According to PBE+D3(BJ), hexagonal InGaS2 [P6_3mc] has a volume of 23.8 Å³/atom.
At the rev-vdW-DF2 level, rhombohedral Hf8C5 [R-3m] (remark: doubtful: the average over energy may be far from the value at the Fermi level itself, and can even change the other way) shows a density of states within about 0.4 eV of the Fermi level of 0.397 states/eV per atom.
At the AM05 level, Li2RhGaO4 [P-3m1] shows an energy of formation of -1.42 eV/atom.
At the PBE+D3(BJ) level, NbMo2ReS8 [P-6m2] (-1.5% biaxial strain in the (0001) plane, other dimensions held) shows a mean distance to the nearest neighbour of 2.405 Å, a shortest distance from Re to its first shell of neighbours of 2.389 Å and a longest distance from Re to its first shell of neighbours of 2.389 Å.
At the DFT-PBEsol level, tetragonal RbLaTiO4 [I4mm] (-1.6% biaxial strain parallel to (100)) shows a calculated band gap of 2.52 eV.
At the DFT-r2SCAN level, tetragonal Ba4Co6WO16 [I-4m2] shows a largest spin moment on one atom of 2.800 μB.
According to PET-MAD-S 1.6 (machine-learned potential), trigonal GaAl5N6 [P3m1] has an energy of formation of -1.48 eV/atom.
According to MACE-MPA-0 (machine-learned potential), cubic Al2Ni [Fm-3m] (with the lattice vectors of Al2Cu) has a shear modulus (Hill average) of 47.06 GPa, a Young's modulus (Hill average) of 117.2 GPa, an elastic constant C11 of 132.6 GPa, an elastic constant C12 of 48.96 GPa, an elastic constant C44 of 50.89 GPa and a Poisson's ratio (Hill average) of 0.246.
At the DFT-PBE level, trigonal SiGe [P3m1] (+2% biaxial strain parallel to (10-10)) (remark: without LO-TO splitting) shows a top optical phonon of 458 cm-1. Experimentally, Si0.5Ge0.5 (diamond-type random alloy, Fd-3m) has a highest zone-centre phonon of 490 cm⁻¹ (film, 300 K, Raman scattering).
At the DFT-HSE06 level, trigonal HgZnSe2 [P3m1] shows a calculated smallest direct gap of 0.838 eV.
According to DFT-PBEsol, trigonal Sn3Ge4Si5 [P3m1] has a volume of 24.3 Å³/atom.
According to DFT-r2SCAN, monoclinic HfMoO4 [P2_1/c] (remark: doubtful: it includes the strain energy of another functional's geometry) has an energy of formation of -2.94 eV/atom.